According to DFT-HSE06, LaRuPbSi (#11) ([010] axis strained uniaxially by +1%) has an electronic DOS in a window of about ±0.2 eV centered on the Fermi energy of 0.289 states/eV per atom, an energy relative to the unstrained structure of 0.793 meV/atom and a σ (uniaxial, tension positive) of 1.335 GPa. At the PBEsol+D3(BJ) level, Mg2Si (Fm-3m) shows a V/N of 20.7 Å³ per atom. Experimentally, Mg2Si (Fm-3m) has a volume of 21.22 Å³/atom (diffraction).